How well do first-principles methods describe C6H8AgIN2 (P-1)?

Volume
- calculated, r2SCAN+rVV10: 11.47 Å³/atom
- measured: 12.27 Å³/atom (293 K, diffraction)